Simulation summary

Calculations on TiCrNi6 in P-6m2 with DFT (r2SCAN) yield a cell volume per atom of 11.2 Å3/atom. With DFT (r2SCAN), we obtain for rhombohedral CaCuTi(PO$_4$)$_3$ in R3c a cell volume per atom of 12.6 Å3/atom. Calculations on orthorhombic Bi$_2$PdO$_4$ in Pbca with DFT (r2SCAN) yield a cell volume per atom of 15.1 Å3/atom. Measurements on Bi2PdO4 (I4cm) find a volume of 15.69 Å³/atom (diffraction). With r2SCAN+rVV10, we obtain for orthorhombic VSbSe$_3$ in Pnma a cell volume per atom of 23.8 Å3/atom. With DFT (r2SCAN), we obtain for tetragonal ZrCuZn$_5$ in P4/mmm a cell volume per atom of 15.8 Å3/atom. Calculations on rhombohedral Am$_2$BrF$_4$ in R$\bar{3}$m with DFT (r2SCAN) yield a cell volume per atom of 17.3 Å3/atom. Calculations on triclinic LaAg(SeO$_4$)$_2$ in P$\bar{1}$ with DFT (r2SCAN) yield a cell volume per atom of 14.7 Å3/atom. With DFT (r2SCAN), we obtain for monoclinic CaV$_2$TeO$_8$ in C2/m a cell volume per atom of 14.8 Å3/atom. With r2SCAN+rVV10, we obtain for PuRbI4 in C2/m a cell volume per atom of 46.8 Å3/atom. With r2SCAN+U, we obtain for orthorhombic Ga$_2$CrSbO$_8$ in Cmmm a cell volume per atom of 10.2 Å3/atom. With DFT (r2SCAN), we obtain for triclinic AgBi$_6$O$_4$(PO$_4$)$_4$ in P$\bar{1}$ a cell volume per atom of 13.6 Å3/atom. Calculations on Mg16Al13 in I-43m with DFT (r2SCAN) yield a cell volume per atom of 19.6 Å3/atom. With r2SCAN+rVV10, we obtain for FrH2Cl3 in C2/c a cell volume per atom of 24.4 Å3/atom. With DFT (r2SCAN), we obtain for monoclinic SrCa$_3$Pd in Pm a cell volume per atom of 36.6 Å3/atom. With DFT (r2SCAN), we obtain for Sr2(CO3)2Cl in C2/m a cell volume per atom of 14.4 Å3/atom. Calculations on orthorhombic KTiTaO$_5$ in Pnma with DFT (r2SCAN) yield a cell volume per atom of 14.1 Å3/atom. With r2SCAN+rVV10, we obtain for CaI2·8H2O in P-1 a cell volume per atom of 11.1 Å3/atom. Calculations on hexagonal Mg$_3$PtGa$_3$Ge$_2$ in P$\bar{6}$2m with DFT (r2SCAN) yield a cell volume per atom of 17.6 Å3/atom. Calculations on orthorhombic LiNb$_3$O$_8$ in Cmcm with DFT (r2SCAN) yield a cell volume per atom of 14.5 Å3/atom. When LiNb3O8 (P21/c) is measured, the volume is 11.39 Å³/atom (diffraction). Calculations on tetragonal Pd$_6$InSn in P4/mmm with DFT (r2SCAN) yield a cell volume per atom of 16.0 Å3/atom. With r2SCAN+rVV10, we obtain for tetragonal PdCr(NH$_3$)$_4$O$_4$ in I4$_1$/amd a cell volume per atom of 9.1 Å3/atom. Measurements on PdCr(NH3)4O4 (I41/amd) find a volume of 9.30 Å³/atom (diffraction). With DFT (r2SCAN), we obtain for tetragonal Ti$_2$CrIr$_2$PdAl$_2$ in P$\bar{4}$m2 a cell volume per atom of 14.2 Å3/atom. Calculations on orthorhombic CaPd$_3$Au in Imma with DFT (r2SCAN) yield a cell volume per atom of 18.7 Å3/atom. Calculations on monoclinic SrNF in C2/m with DFT (r2SCAN) yield a cell volume per atom of 15.9 Å3/atom. Calculations on Hf4Co2AsP in Pm with DFT (r2SCAN) yield a cell volume per atom of 16.5 Å3/atom. With DFT (r2SCAN), we obtain for cubic Zr$_4$Ir$_7$Ga$_6$ in Im$\bar{3}$m a cell volume per atom of 16.1 Å3/atom. With DFT (r2SCAN), we obtain for YMgInGa in Pmmm a cell volume per atom of 22.1 Å3/atom. With DFT (r2SCAN), we obtain for Hf6Zr3O in Cmc21 a cell volume per atom of 20.7 Å3/atom. Calculations on RbNa2Sn2Br7 in Imm2 with r2SCAN+rVV10 yield a cell volume per atom of 32.8 Å3/atom. Calculations on Cr4Fe5 in I4/mmm with DFT (r2SCAN) yield a cell volume per atom of 11.4 Å3/atom. Calculations on tetragonal Rh$_2$HfAl in I4/mmm with DFT (r2SCAN) yield a cell volume per atom of 15.3 Å3/atom. With r2SCAN+U, we obtain for trigonal RbSrUBr$_6$ in P$\bar{3}$1c a cell volume per atom of 42.4 Å3/atom.